First-principles data

DFT (r2SCAN) gives SrSnTa2O7 [I-4m2] a volume of 14.9 Å³ per atom. r²SCAN+rVV10 predicts that C6H8N2S4 [P2_1/c] has a volume of 11.4 Å³ per atom. In experiments on it, the volume is 12.12 Å³/atom (293 K, diffraction). DFT (r2SCAN) predicts that Hf3ZrN [Immm] has a volume of 18.6 Å³ per atom. DFT (r2SCAN) predicts that YPtGa2Al4 [P4/mmm] has a volume of 18.2 Å³ per atom. DFT (r2SCAN) predicts that LiCa3P2H [Pnma] has a volume of 19.4 Å³ per atom. DFT (r2SCAN) gives CoNi8Rh4 [C2/m] a volume of 11.8 Å³ per atom. r²SCAN+rVV10 predicts that Tl3Y2PuTe6 [C2/m] has a volume of 34.6 Å³ per atom. DFT (r2SCAN) gives CsEu2F8 [Cmmm] a volume of 16.3 Å³ per atom. DFT (r2SCAN) predicts that PbCeOS2 [P4/nmm] has a volume of 21.5 Å³ per atom. DFT (r2SCAN) predicts that Eu4Os6O19 [I23] has a volume of 12.8 Å³ per atom. DFT (r2SCAN) gives Pd2Au3Sn8 [P2/m] a volume of 23.7 Å³ per atom. DFT (r2SCAN) gives PtAu2Sn2Ge2 [C2/m] a volume of 20.7 Å³ per atom. r²SCAN+U predicts that RaFe2CmO5 [P4/mmm] has a volume of 13.6 Å³ per atom. DFT (r2SCAN) gives HfIr2 [C2/m] a volume of 16.0 Å³ per atom. r²SCAN+rVV10 gives Au2GeV2Se4 [P21/c] a volume of 19.4 Å³ per atom. r²SCAN+rVV10 gives C5H10Cl4N3O2P3 [P-1] a volume of 12.8 Å³ per atom. Experimentally, it has a volume of 13.27 Å³/atom (120 K, diffraction). DFT (r2SCAN) predicts that MgPd4Cu3 [P4/mmm] has a volume of 13.7 Å³ per atom. DFT (r2SCAN) gives CrFe5Co6 [Immm] a volume of 11.5 Å³ per atom. r²SCAN+rVV10 predicts that CsPbHoCl6 [P312] has a volume of 36.4 Å³ per atom. DFT (r2SCAN) gives Mg7InGa5 [Imm2] a volume of 20.4 Å³ per atom. DFT (r2SCAN) predicts that Pd8Zn3As2 [Cmmm] has a volume of 15.6 Å³ per atom. DFT (r2SCAN) gives Sc3Ni2In3 [P-62m] a volume of 18.9 Å³ per atom. DFT (r2SCAN) predicts that Sr2AgSn2 [C2/m] has a volume of 30.4 Å³ per atom. r²SCAN+rVV10 predicts that PtTe [R-3m] has a volume of 24.3 Å³ per atom. In the lab, it shows a volume of 22.65 Å³/atom (diffraction). DFT (r2SCAN) predicts that LaPtAuSn2 [P4/nmm] has a volume of 23.4 Å³ per atom. r²SCAN+rVV10 predicts that PbInNpBr6 [P-31c] has a volume of 37.7 Å³ per atom. r²SCAN+U predicts that Tl2CrSnF6 [Pmmn] has a volume of 18.6 Å³ per atom. DFT (r2SCAN) gives CuOsF6 [P-31c] a volume of 12.5 Å³ per atom. DFT (r2SCAN) gives Ba3OsO7 [P4/mbm] a volume of 15.9 Å³ per atom. DFT (r2SCAN) predicts that LaCu4Ge2 [Cmmm] has a volume of 16.3 Å³ per atom. r²SCAN+U gives Na3Ni2PdO6 [C2/m] a volume of 10.3 Å³ per atom. DFT (r2SCAN) gives Yb2GaAsO6 [C2/m] a volume of 11.1 Å³ per atom.